Calculated properties

Within r2SCAN, Ba₂FeAl₆O₁₂ (R-3) is found to have a highest spin moment of any atom of 3.710 μB.

Within PBEsol, tetragonal AgO (remark: doubtful: the gap is so narrow that the bands may be crossed or inverted) is found to have a theoretical energy band gap of 0.11 eV. Experimentally, AgO (P21/c) has a band gap of 1.1 eV (upper end of a quoted experimental range).